| Compound | Space group | experimental value | Functional | Result |
|---|---|---|---|---|
| Li₂BaMgP₂O₈ | P3̄ | - | HSE06 | theoretical least direct gap 7.97 eV; theoretical band gap with spin-orbit coupling 7.88 eV |
| SnCdNa₂S₄ | I4̄ | - | HSEsol | theoretical least direct gap 3.00 eV; theoretical band gap with spin-orbit coupling 3.00 eV; density 3.22 g/cm³; energy above competing phases 27 meV/atom |
| GaZnCsF₆ | Imma | - | r2SCAN0 | theoretical least direct gap 7.85 eV; density 4.69 g/cm³; energy above competing phases -31 meV/atom |
| V₂Mg₄O₉ | P3̄c1 | - | HSE06 | theoretical least direct gap 3.56 eV |
| AuInS2 | P63/mmc | - | HSE06 | theoretical least direct gap 2.06 eV |
| BeGeN₂ | Pna2₁ | BeGeN2 (Pmc21): band gap 4.9 eV (powder, diffuse reflectance) | HSE06 | theoretical least direct gap 5.03 eV |
| ZrMgN₂ | I4₁/amd | - | HSE06 | theoretical least direct gap 1.58 eV; theoretical band gap with spin-orbit coupling 1.56 eV |
| CuC₂NH₅I | P1̄ | - | HSE06+D3 | theoretical least direct gap 3.73 eV; density 3.47 g/cm³; energy above competing phases 158 meV/atom |
| orthopyroxene zinc metasilicate | - | ZnSiO3 (ilmenite, R-3): density 5.253 g/cm³ (X-ray density, powder X-ray diffraction) | r2SCANh | theoretical least direct gap 5.22 eV; density 4.27 g/cm³; energy above competing phases 30 meV/atom |
| SbB₃O₆ | C2 | - | HSE06 | theoretical least direct gap 5.81 eV |
| GaNaGe₂O₆ | C2/c | - | r2SCANh | theoretical least direct gap 4.92 eV; density 4.90 g/cm³; energy above competing phases -8 meV/atom |
| AlNaTe₂ | I4/mcm | - | B3LYP | theoretical least direct gap 2.52 eV; theoretical band gap with spin-orbit coupling 2.44 eV; density 4.03 g/cm³; energy above competing phases 73 meV/atom |